Computed values

Formula & Symmetry & Theory & Volume [Å³/atom] & lab value \\
\hline
IrTa & Pnma, orthorhombic & PET-OMat-S (machine-learned potential) & 16.4 & IrTa (Pmma): volume 15.47 Å³/atom (diffraction) \\
TiSeTe & P-3m1, trigonal & rev-vdW-DF2 & 24.6 & - \\
Ag2SnSeTe2 & Cmc21 & r2SCAN+D3(BJ) & 31.0 & - \\
CuCa & Cmcm, orthorhombic & vdW-DF-cx & 22.9 & - \\